compound; symmetry; system; method; remark; result; experiment
Ta2O5; Pbam; +1.2% biaxial strain in the (010) plane; HSE06@PBE; -; calculated smallest direct gap 4.816 eV; unstrained Ta2O5 (Amm2): band gap 4.0 eV (powder, diffuse reflectance)
Sb2SeTe2; -; 2D sheet, uniaxially strained by -1% along a shortest lattice vector; HSE06@PBE; doubtful; ionization energy 5.45 eV; -
CuAu-ordered Ga2AsP; -; -; DFT-PBE; -; calculated band gap 0.79 eV; GaP0.5As0.5 (alloy, F-43m): band gap 2.05 eV
perovskite-type Mn4C; Pm-3m, #221; -; PET-OMat-S (machine-learned potential); -; "shear modulus (Hill average) 118.2 GPa; Young's modulus (Hill average) 302.0 GPa; elastic constant C11 478.2 GPa; elastic constant C12 99.90 GPa; elastic constant C44 85.50 GPa; Poisson's ratio (Hill average) 0.277"; -
BaSrFeBiSe6; F-43m, #216; -; SCAN; -; calculated band gap 0.00 eV; -
CdCl2-type CdBr2; R-3m; -; PBE+D3(BJ); -; "lattice constant a 4.001 Å; lattice constant c 18.86 Å; density 5.188 g/cm³; mean distance to the nearest neighbour 2.798 Å"; a = 3.95 Å, density 5.19 g/cm³ (298 K)
PbSiO3; Pm-3m, #221; -; PBE+SOC; -; hole mass (harmonic mean over directions) 0.481 m_e; -
lutetium iron aluminum oxide (Lu2FeAlO6); I4/m, #87; -; DFT-PBEsol; not the ground state; formation energy -2.76 eV/atom; -
Pb2GaTaN4; P4mm; at 6 GPa; DFT-PBEsol; -; volume 14.0 Å³/atom; -
C40 CrSi2; -; -; DFT-HSE06; -; calculated smallest direct gap 1.592 eV; smallest direct gap 0.67 eV (optical absorption)
intermetallic CrRh3; Pm-3m, #221; -; DFT-PBEsol; -; volume 13.1 Å³/atom; -
intermetallic AgZr2; I4/mmm, #139; -; MEAM (force field); -; volume 21.2 Å³/atom; volume 21.08 Å³/atom (diffraction)